At the WC level, orthorhombic FeCoB2 (Pmc21, #26) shows a density of states within about 0.2 eV of the Fermi level of 0.567 states/eV per atom, a spin polarisation near the Fermi level of -64.75 % and a largest spin moment on one atom of 0.987 μB.
Experimentally, YNbO4 (C2/c) at ambient pressure has a band gap of 4.4 eV (transmittance). According to SCAN, tetragonal yttrium orthoniobate (P-4m2, #115) (at a pressure of 10 GPa) has a calculated band gap of 1.95 eV.
Measurements on Pt0.5Ni0.5 (alloy, Fm-3m) find a formation enthalpy of -9.264 kJ/mol, or -0.09601 eV/atom (298 K, solid solution, from solid Pt and Ni). According to PBEsol, L10 NiPt (P4/mmm, #123) has an energy of formation of -0.09 eV/atom.
At the r2SCAN level, W2C (P-31m) shows a density of states within about 0.2 eV of the Fermi level of 0.550 states/eV per atom.